r²SCAN run on Ca2Ge3O8 [C2/m] finished: density = 4.68 g/cm³, energy above competing phases = 18 meV/atom, cohesive energy = 5.33 eV/atom
r²SCAN run on O6PtSr4(12-32) surface [R-3c] finished: surface energy = 1.19 J/m²
Boltzmann equation in the hybrid HSE06 run on Cu2In2SSe3 [C2] finished: share of the lattice thermal conductivity that is tunnelling between modes at 300 K by the Boltzmann equation in HSE06 = 1.84 %, ratio of the best direction's lattice thermal conductivity to the worst's at 300 K by the Boltzmann equation in HSE06 = 1.15, lattice thermal conductivity in its worst direction at 300 K by the Boltzmann equation in HSE06 = 5.29 W/(m K), mean width of the phonons, as a share of their frequency, at 300 K by the Boltzmann equation in HSE06 = 3.06 %, mean lattice thermal conductivity in HSE06 at 300 K = 5.6 W/(m K)
r²SCAN+U run on CuO12P3V2 [C2] finished: strength of the strongest infrared line = 4783 km/mol per formula unit, strength per volume of all the infrared lines = 156.05 km/mol per Å³, share of the strongest infrared line in the strength of all = 14 %, highest vibration at Γ, without the longitudinal shift = 1167 cm⁻¹
harmonic phonons in HSE06 (as a correction to r²SCAN's) run on GaNaO6Si2 clinopyroxene finished: mean phonon frequency by HSE06 = 477 cm⁻¹, zero-point energy by HSE06 = 88.7 meV per atom, lowest phonon among the waves that double the cell (negative if imaginary) by HSE06 = 76 cm⁻¹, top of the phonon spectrum by HSE06 = 1171 cm⁻¹, root-mean-square displacement of O along one axis at 0 K by HSE06 = 0.0539 Å, mean force constant of O by HSE06 = 343 N/m
r²SCAN run on N3Sc2Ti2(001) surface [C2/m] finished: work function = 3.78 eV
r²SCAN+rVV10 run on Ni7InAs2 [I4/mmm], (105) surface, no spin finished: surface energy = 1.75 J/m²
HSE run on Ga2O5Ti [Cmcm] finished: theoretical band gap = 4.65 eV
derived from displacements and Berry phases for the dielectric response (r²SCAN+U) run on Mn3Na5O10Sb2 [P1] finished: lowest polar vibration = 80 cm⁻¹
HSE run on BaSe3 [P-421m] finished: theoretical band gap = 1.91 eV [expt.: band gap 1.6 eV (powder, optical absorption edge)]
r²SCAN with spin-orbit coupling, by independent particles and with the shift to G0W0's gap, at long wavelengths run on Cd2SeTe [P-4m2], gap: G0W0, wavelength: 589, thickness: 500 finished: long-wave refractive index by independent particles with spin-orbit coupling = 2.55, long-wave birefringence by independent particles with spin-orbit coupling = 0.007
r²SCAN, from the optical spectrum run on Co2Ge [Pnma] finished: plasma energy of the free electrons = 3.31 eV
Boltzmann equation in PET-MAD, on a structure that the potential relaxed and DFT didn't run on CdF2 [Fm-3m], temperature: 300 finished: mean lattice thermal conductivity at 300 K by the Boltzmann equation in a learned potential = 4.68 W/(m K), lattice thermal conductivity in its best direction at 300 K by the Boltzmann equation in a learned potential = 4.68 W/(m K), lattice thermal conductivity in its worst direction at 300 K by the Boltzmann equation in a learned potential = 4.68 W/(m K), ratio of the best direction's lattice thermal conductivity to the worst's at 300 K by the Boltzmann equation in a learned potential = 1.00, mean lattice thermal conductivity with one isotope of each element at 300 K by the Boltzmann equation in a learned potential = 4.69 W/(m K), mean width of the phonons, as a share of their frequency, at 300 K by the Boltzmann equation in a learned potential = 6.92 % [expt.: thermal conductivity 4.4 W/(m K) (300 K, steady-state longitudinal heat flow)]
r²SCAN run on BiO6PdSb [P312] finished: volume = 13.2 Å³ per atom
r²SCAN+rVV10 run on NiAs-type SbTi(11-24) surface finished: work function = 4.19 eV
r²SCAN run on CN2Zr6(2-1-11) surface [P-31m] finished: surface energy = 1.64 J/m²
r²SCAN+rVV10 run on SrLa2Se4 [I-42d], (211) surface finished: surface energy = 0.83 J/m²
the Boltzmann equation for a metal (on r²SCAN's electron-phonon coupling, with PBEsol's spin-orbit correction) run on B1 LaTe finished: mean free path of electrons at 300 K in r2SCAN, with any correction for spin-orbit coupling = 5.0 nm, phonon-limited resistivity at 300 K = 29.73 μΩ cm, resistivity at 300 K of a square wire 8 nm wide in r2SCAN, with any correction for spin-orbit coupling = 42.8 μΩ cm, Drude lifetime of the electrons at 300 K in r2SCAN, with any correction for spin-orbit coupling = 6.8 fs, ratio of the highest to the lowest resistivity by direction in r2SCAN, with any correction for spin-orbit coupling = 1.00, phonon-limited resistivity at 300 K along the best direction in r2SCAN, with any correction for spin-orbit coupling = 29.73 μΩ cm [expt.: resistivity 50 μΩ cm (NaCl type)]
PBEsol with the gap of HSE06, with independent particles run on GeO6SrTe [P312], gap: HSE06 finished: highest principal long-wave refractive index = 1.86, energy of the single oscillator that stands for its dispersion = 10.6 eV
r²SCAN+rVV10 run on Cd4S3Te [Pmn2_1] finished: energy of formation = -0.70 eV per atom
r²SCAN+rVV10 run on C2OTh3 [Immm] finished: net moment = 0.00 μB per atom
r²SCAN run on Fe6GeV(01-18) surface [R-3m] finished: work function = 4.74 eV
r²SCAN+D4 run on STeW [P-3m1] finished: bulk modulus = 47 GPa
r²SCAN run on scheelite-type F4LiSc finished: volume = 10.3 Å³ per atom